With PBE, we obtain for Mn₄Se₃Te (space group #8) (on the lattice of Zn4Se3Te) a calculated band gap of 0.00 eV.
Calculations on a nanosheet of ScSbSeTe₂ (-2.4% biaxial strain in its plane) with PBEsol (remark: doubtful) yield an IP of 5.55 eV.
With CHGNet 0.3.0+D3(BJ) (machine-learned potential), we obtain for LiAsF6 (space group R-3) (+3% biaxial strain in the (10-10) plane) a cell volume per atom of 12.1 Å3/atom.
Experiment gives unstrained Cu2O (cuprite, Pn-3m) a band gap of 2.2 eV. With GW (G0W0 from LDA), we obtain for cuprite (dicopper oxide) (-1.5% uniaxial strain along [111]) a calculated direct band gap of 1.352 eV.
Calculations on Y2PtZn (space group P4/mmm) (+0.5% biaxial strain in the (001) plane) with SevenNet-l3i5 (machine-learned potential) (remark: without LO-TO splitting) yield a highest optical phonon frequency at Γ of 175 cm-1.
In the lab, unstrained Sb2S3 (amorphous) shows a refractive index of 2.943 (at 800 nm, ellipsometry). In the lab, unstrained Sb2S3 (orthorhombic, Pnma) shows an electronic permittivity of 7.2 (in the basal plane). With r2SCAN+D3(BJ), we obtain for Sb₂S₃ (antimony(III) sulfide) (space group #12) (-1.5% biaxial strain in the (001) plane) a lowest ω_opt(Γ) (< 0 if imaginary) of 42.93 cm-1, a ⟨ε∞⟩ of 9.437 and a static refractive index n(0) averaged over directions of 3.072.
With MACE-MPA-0 (machine-learned potential), we obtain for KTi₂CP (space group #99) an incompressibility of 49 GPa.
In the lab, Cu2S (P43212) shows a volume of 15.02 Å³/atom (diffraction). With PET-MAD-S 1.6 (machine-learned potential), we obtain for Cu₂S (cuprous sulfide) (space group #216) a cell volume per atom of 14.4 Å3/atom.
Calculations on AgCuAl (space group P3m1) with LAK yield a DOS within ~0.2 eV of EF of 0.279 states/eV per atom and an average Fermi velocity of 9.825 10⁵ m/s.
Calculations on MgCdZnO3 (space group P3m1) (+4.5% uniaxial strain along [0001]) with PBE yield a length of lattice vector a of 3.321 Å, a c lattice constant of 8.797 Å, a mass density of 4.944 g/cc, an average distance from each atom to its closest neighbor of 2.047 Å, a shortest bond length from Cd to its first coordination sphere of 2.204 Å and a distance from Cd to its farthest first-shell neighbor of 2.276 Å.
Calculations on GaAl₅P₆ (space group #6) with PET-OMAD-S (machine-learned potential) yield an E_form of -0.54 eV/atom.
Calculations on orthorhombic magnesium germanium nitride (space group #33) (+1.5% uniaxial strain along [001], other dimensions held) with PBEsol yield an average distance from each atom to its closest neighbor of 1.920 Å, a shortest bond length from Ge to its first coordination sphere of 1.861 Å and a distance from Ge to its farthest first-shell neighbor of 1.880 Å.
Calculations on B1 lead sulphide (+1.5% biaxial strain in the (001) plane) with PBE (remark: doubtful) yield a lowest ω_opt(Γ) (< 0 if imaginary) of -33.72 cm-1.
With PET-OMAD-S (machine-learned potential), we obtain for Ga₄Al₂N₅P (space group #156) (+1.2% biaxial strain in the (0001) plane) an E(ε) − E(0) of 3.489 meV atom⁻¹ and a mean in-plane stress σ∥ (positive = tensile) of 3.748 GPa.
Calculations on tetragonal lead titanium oxide (space group #99) with HSE06 yield a calculated band gap of 3.19 eV.
With PBEsol, we obtain for MoWO5 (space group Cmmm) an E_form of -1.90 eV/atom.